Within PET-MAD-S 1.6+D3(BJ) (machine-learned potential), cinnabar (HgS) is found to have a bulk modulus of 28 GPa. When HgS (P3221) is measured, the bulk modulus is 19.4 GPa (powder, high-pressure X-ray diffraction to 20 GPa). monoclinic hafnium zirconium titanium oxide HfZrTi2O8 in Pm, no. 6 (uniaxial strain ∥ [001]: -2%) was studied in DFT (PBEsol), where its strain energy per atom equals 0.997 meV per atom and its uniaxial stress σ (positive in tension) equals -0.776 GPa. hexagonal ordered V3Si0.5Ge0.5 in P-6m2, no. 187 was studied in DFT (PBEsol), where its heat of formation equals -0.3 eV atom⁻¹. GeScInSe4 in I-4m2 (-1% uniaxial strain along [001]) was studied in DFT (PBEsol), where its strain energy per atom equals 0.873 meV per atom and its uniaxial stress σ (positive in tension) equals -1.093 GPa.